Computed values

Compound	Space group	Case	experimental value	Method	Remark	Result
silver thioarsenate	No. 31	-	-	HLE17	-	theoretical largest spacing between adjacent energy levels near the Fermi level 1.470 eV; theoretical gap between the highest occupied and lowest unoccupied levels 1.134 eV
ScInN2	P3m1	Al substituting for Sc (site 2 of 2), 1 in 8	-	N12-SX	-	theoretical largest spacing between adjacent energy levels near the Fermi level 2.261 eV; theoretical gap between the highest occupied and lowest unoccupied levels 2.261 eV
AlSCl	No. 11	neutral Cl interstitial (Clᵢ), calculated in a cell of 48 atoms	-	HSE06+D3(BJ)	doubtful	theoretical largest spacing between adjacent energy levels near the Fermi level 3.635 eV; theoretical gap between the highest occupied and lowest unoccupied levels 0.255 eV; total spin moment per cell 1 μB; largest local spin magnetic moment μ_spin 0.217 μB
CsCaMnCl₆	No. 5	-	-	hybrid DFT (HSE06)	-	theoretical largest spacing between adjacent energy levels near the Fermi level 2.150 eV; theoretical gap between the highest occupied and lowest unoccupied levels 2.059 eV; largest local spin magnetic moment μ_spin 3.852 μB
Cu2ZnSiS2Se2	C2	Hg substituting for Cu, 1 in 8	-	N12	-	theoretical largest spacing between adjacent energy levels near the Fermi level 0.809 eV; theoretical gap between the highest occupied and lowest unoccupied levels 0.000 eV
Fr2LiInCl6	Fm-3m	neutral Cl vacancy, 30-atom cell	-	hybrid DFT (HSE06)	-	theoretical largest spacing between adjacent energy levels near the Fermi level 2.127 eV; theoretical gap between the highest occupied and lowest unoccupied levels 1.094 eV; total spin moment per cell 1 μB; largest local spin magnetic moment μ_spin 0.302 μB
Si₂GeSn	No. 160	Sn-site Sb (Sb_Sn) (site 1 of 2), 1 in every 8 substituted	-	hybrid DFT (HSE06)	-	theoretical largest spacing between adjacent energy levels near the Fermi level 0.581 eV; theoretical gap between the highest occupied and lowest unoccupied levels 0.000 eV
wolframite-type magnesium molybdate	-	Mo-site vanadium, 1 in every 4 substituted	MgMoO4 (C2/m): optical gap = 4.97 eV (the energy at which the edge's Urbach tails converge, from 100 to 500 K, by optical absorption, on a single crystal)	DFT (PBEsol)	-	theoretical largest spacing between adjacent energy levels near the Fermi level 2.369 eV; theoretical gap between the highest occupied and lowest unoccupied levels 0.000 eV
2H ε-gallium selenide	-	-	band gap = 2.1 eV (layered bulk, photoluminescence)	rev-vdW-DF2	-	theoretical largest spacing between adjacent energy levels near the Fermi level 0.655 eV; theoretical gap between the highest occupied and lowest unoccupied levels 0.655 eV
Na₂TlBiI₆	No. 146	neutral Tl on the Na site (Tl_Na) (site 2 of 2), calculated in a cell of 30 atoms	-	DFT (PBEsol)	-	theoretical largest spacing between adjacent energy levels near the Fermi level 2.005 eV; theoretical gap between the highest occupied and lowest unoccupied levels 2.005 eV
tetragonal tungsten(VI) oxide	No. 129	-	WO3 (phase not stated): band gap = 2.8 eV (indirect, approximate)	hybrid DFT (HSE06)	-	theoretical largest spacing between adjacent energy levels near the Fermi level 1.696 eV; theoretical gap between the highest occupied and lowest unoccupied levels 1.696 eV
YTlSeTe	P-6m2	-	-	hybrid DFT (HSE06)	-	theoretical largest spacing between adjacent energy levels near the Fermi level 1.445 eV; theoretical gap between the highest occupied and lowest unoccupied levels 1.445 eV
Rb₂NaHoF₆	No. 87	-	-	hybrid DFT (HSE06)	-	theoretical largest spacing between adjacent energy levels near the Fermi level 7.495 eV; theoretical gap between the highest occupied and lowest unoccupied levels 7.495 eV; largest local spin magnetic moment μ_spin 3.933 μB
NaLi₂MoF₆	No. 148	F-site Br (Br_F), 1 in every 24 substituted	-	DD-r2SCANH	-	theoretical largest spacing between adjacent energy levels near the Fermi level 7.775 eV; theoretical gap between the highest occupied and lowest unoccupied levels 7.775 eV; total spin moment per cell 12 μB; largest local spin magnetic moment μ_spin 2.035 μB
2H-YCuO₂	-	Cu-site P (P_Cu), 1 in every 8 substituted	undoped YCuO2 (phase not stated): optical gap = 3.5 eV	DFT (PBEsol)	doubtful	theoretical largest spacing between adjacent energy levels near the Fermi level 0.627 eV
BaPbHf₂O₆	No. 38	Pb-site Sb (Sb_Pb), 1 in every 4 substituted	-	hybrid DFT (HSE06)	-	theoretical largest spacing between adjacent energy levels near the Fermi level 2.981 eV; theoretical gap between the highest occupied and lowest unoccupied levels 1.651 eV; total spin moment per cell 1 μB; largest local spin magnetic moment μ_spin 0.169 μB
sodium hexafluorobismuthate	No. 148	neutral F interstitial (Fᵢ), calculated in a cell of 32 atoms	-	hybrid DFT (HSE06)	-	theoretical largest spacing between adjacent energy levels near the Fermi level 4.114 eV; theoretical gap between the highest occupied and lowest unoccupied levels 4.114 eV; total spin moment per cell 1 μB; largest local spin magnetic moment μ_spin 0.565 μB
Pb3TiSn2O9	P3m1	neutral Sn vacancy (site 1 of 2), 30-atom cell	-	DFT (PBEsol)	doubtful: the moment doesn't fit the electron count, so bands are partly filled on this k-mesh	theoretical largest spacing between adjacent energy levels near the Fermi level 2.110 eV; theoretical gap between the highest occupied and lowest unoccupied levels 0.000 eV
Zn₄SSe₂Te	No. 8	S-site As (As_S), 1 in every 4 substituted	-	hybrid DFT (HSE06)	-	theoretical largest spacing between adjacent energy levels near the Fermi level 1.902 eV; theoretical gap between the highest occupied and lowest unoccupied levels 0.000 eV
LiNbO3-type MgTiO3	R3c	Zn substituting for Mg, 1 in 8	undoped MgTiO3 (geikielite, R-3): band gap = 3.7 eV	r2SCAN+D3(BJ)-ATM	-	theoretical largest spacing between adjacent energy levels near the Fermi level 3.708 eV; theoretical gap between the highest occupied and lowest unoccupied levels 3.708 eV
In₇GaP₆As₂	No. 6	neutral As on the P site (As_P) (site 1 of 6), calculated in a cell of 32 atoms	-	DFT (r2SCAN)	-	theoretical largest spacing between adjacent energy levels near the Fermi level 0.755 eV; theoretical gap between the highest occupied and lowest unoccupied levels 0.755 eV
Rb₂OsF₂Cl₄	No. 12	-	-	B3LYP	doubtful	theoretical largest spacing between adjacent energy levels near the Fermi level 2.357 eV
Zn₆S₂Se₃Te	No. 8	neutral S on the Se site (S_Se) (site 2 of 3), calculated in a cell of 36 atoms	-	hybrid DFT (HSE06)	-	theoretical largest spacing between adjacent energy levels near the Fermi level 2.087 eV; theoretical gap between the highest occupied and lowest unoccupied levels 2.087 eV
RbTe	No. 55	neutral Te vacancy (V_Te), calculated in a cell of 32 atoms	-	DFT (r2SCAN)	-	theoretical largest spacing between adjacent energy levels near the Fermi level 1.189 eV; theoretical gap between the highest occupied and lowest unoccupied levels 1.189 eV